First-principles data

tetragonal MnCo2PtNi4 [P-4m2] was studied in DFT-PBEsol, where its lattice constant a equals 3.554 Å, its lattice constant c equals 7.101 Å, its density equals 11.16 g/cm³, its mean distance to the nearest neighbour equals 2.484 Å and its mean distance from Pt to its 12 nearest neighbours equals 2.535 Å.
Within DFT-HSE06, the point defect Bi_Ge (4-fold site) in orthorhombic Ba2Cu4SnGe3 [C222] (1 out of 9) is found to have a density of states within about 0.4 eV of the Fermi level of 0.429 states/eV per atom.
The neutral point defect V_Sc (site 1 of 3) in orthorhombic Sc3As2 [Pnma] (simulation box of 40 atoms) was studied in DFT-PBEsol, where its density of states within about 0.4 eV of the Fermi level equals 0.833 states/eV per atom.
Within r²SCAN+SOC, the neutral point defect Bi_Zr (4-fold site) in trigonal Zr6SnBi2 [P31m] (simulation box of 27 atoms) is found to have a density of states within about 0.4 eV of the Fermi level of 0.603 states/eV per atom.
orthorhombic SnPtS2Te2 [Imm2] was studied in DFT-r2SCAN, where its formation energy equals -0.33 eV/atom.
LaNiBi [F-43m] was studied in rMS-RPBEl, where its hole mass (harmonic mean over directions) equals 0.147 m_e.
The neutral point defect Sn_i in trigonal ZrSn2O6 [P-31m] (simulation box of 27 atoms) was studied in DFT-r2SCAN, where its largest shift of a host atom equals 1.386 Å.
Within MACE-MPA-0 (machine-learned potential), the neutral point defect O_i in rhombohedral BaSrNCl [R3m] (28-atom cell, chemical potentials of the pure elements) is found to have a formation energy of -2.32 eV.
trigonal ScPd2AgGa2 [P-3m1] was studied in DFT-PBEsol, where its formation energy equals -0.64 eV/atom.
Within DFT-HSE06, a vanadium-for-chromium substitution (12-fold site) in cubic Cr23C6 [Fm-3m] (1 out of 23) is found to have a substitution energy of -1.67 eV.
Within DFT-r2SCAN, the point defect Zn_Au (site 2 of 2) in hexagonal SrAuAs [P-6m2] (1 out of 12) is found to have a lattice constant a of 4.463 Å, a lattice constant c of 12.93 Å, a mean distance from the doped site to its 3 nearest neighbours of 2.515 Å and a change in volume per atom of -0.197 %.
Within DFT-r2SCAN, a neutral Mn interstitial in CaMnF6 [R-3] (32-atom cell) is found to have a net spin moment of the cell of 19 μB and a largest spin moment on one atom of 4.132 μB.
The neutral point defect V_Se (next to 2 Ge and 1 Sn) in a sheet of Ge6SnSe8 (30-atom cell, chemical potentials of the pure elements) was studied in PET-OMat-S+D3(BJ) (machine-learned potential), where its formation energy equals 1.30 eV.
Within DFT-r2SCAN, the point defect Li_Co (6-fold site) in cubic Ti4Co7Ge6 [Im-3m] (1 out of 14) is found to have a density of states within about 0.4 eV of the Fermi level of 0.771 states/eV per atom.
The (11-20) surface of YScPd2Ga2 [P-3m1] (4.4 Å film) was studied in WC, where its work function equals 3.94 eV.
tetragonal indium arsenide(001) surface [P42/mnm] (6.5 Å slab) was studied in DFT-HSE06, where its theoretical smallest direct gap equals 0.784 eV. In experiments on bulk InAs (zinc blende, F-43m), the band gap is 0.42 eV.
Within DFT-HSE06, the (100) surface of HfZr2Cr2N5 [C2/m] (10.4 Å film) is found to have a density of states within about 0.2 eV of the Fermi level of 0.119 states/eV per atom and a spin polarisation near the Fermi level of -30.50 %.
The (110) surface of MnP-type PdSi [Pnma] (5.8 Å film) was studied in PET-OMat-S (machine-learned potential), where its surface energy equals 1.17 J/m2.
Within DFT-HSE06, hexagonal Zr4SiC2P(11-20) surface [P-6m2] (6.7 Å slab) (remark: doubtful: it includes the strain energy of another functional's geometry) is found to have a surface energy of 2.08 J/m2.
Within r²SCAN+rVV10, the neutral point defect Al_Ni in tetragonal NiCu2Al [I-4m2] (32-atom cell, chemical potentials of the pure elements) is found to have a formation energy of 0.41 eV.
The (10-10) surface of NbCo2 [P63/mmc] (4.1 Å film) was studied in DFT-PBEsol, where its density of states within about 0.2 eV of the Fermi level equals 1.288 states/eV per atom, its spin polarisation near the Fermi level equals 2.95 % and its largest spin moment on one atom equals 0.930 μB.
The neutral point defect V_O in cubic Sc3ZnO [Pm-3m] (simulation box of 40 atoms) was studied in DFT-r2SCAN, where its density of states within about 0.4 eV of the Fermi level equals 0.520 states/eV per atom.
Within SCAN+rVV10, tetragonal Sc5AuCu4(101) surface [P4/mmm] (12.7 Å slab) (remark: doubtful: it includes the strain energy of another functional's geometry) is found to have a surface energy of 1.84 J/m2.
orthorhombic Zn2NBr(100) surface [Pna21] (12.4 Å slab) was studied in DFT-HSE06, where its theoretical band gap equals 2.75 eV. Experimentally, bulk Zn2NBr (Pna21) has a band gap of 3.28 eV.
Within PET-OMat-S (machine-learned potential), tetragonal Y3ScAl4 [P4/mmm] is found to have an elastic constant C44 of 70.55 GPa and a Poisson's ratio (Hill average) of 0.275.
tetragonal SrRuP [P4/nmm] was studied in DFT-PBEsol, where its bulk modulus equals 44 GPa.
Within r²SCAN+D3(BJ)+SOC, the neutral point defect V_Au in trigonal Mg3Y3Au2Cu [P31m] (27-atom cell, chemical potentials of the pure elements) (remark: doubtful: it includes the strain energy of another functional's geometry) is found to have a formation energy of 2.86 eV.
Within DFT-PBEsol, HfGeO4 [I41/amd] is found to have a formation energy of -2.72 eV/atom.
triclinic ScSeS(100) surface [P-1] (3.7 Å slab) was studied in r²SCAN+SOC (remark: doubtful: it includes the strain energy of another functional's geometry), where its surface energy equals 0.58 J/m2.
tetragonal HfNi2Si2 [P4/nmm] was studied in HISS, where its density of states within about 0.4 eV of the Fermi level equals 0.308 states/eV per atom.
Within r²SCAN+SOC, the neutral point defect Ba_i in rhombohedral BaRhPd2Ga4 [R-3m] (32-atom cell, chemical potentials of the pure elements) (remark: doubtful: it includes the strain energy of another functional's geometry) is found to have a formation energy of 3.28 eV.
hexagonal LaHg2 [P6/mmm] was studied in DFT-PBEsol, where its theoretical band gap equals 0.00 eV.